Calculated properties

We ran DFT (PBE) on Sn2GdKO6 [#123] and found that its net magnetic moment is 0.70 μB/atom. We ran DFT (PBE) on Ba2PTaS6 [#148] and found that its hole mass (harmonic mean over directions) is 0.183 m_e. We ran revPBE on β-iron monoboride (+2% biaxial (001) strain at constant perpendicular cell length) and found that its density of states within about 0.2 eV of the Fermi level is 0.838 states/eV per atom, its spin polarisation near the Fermi level is -50.29 % and its largest spin moment on one atom is 1.372 μB. As measured, unstrained FeB (Pnma) has an ordered moment of 1.1 μB (for Fe, 4 K, magnetisation). We ran GFN1-xTB (tight binding) on GaAlAsP [#25] (+2.4% biaxial (010) strain at constant perpendicular cell length) and found that its energy relative to the unstrained cell is 11.40 meV/atom and its mean in-plane stress, positive in tension is 3.252 GPa.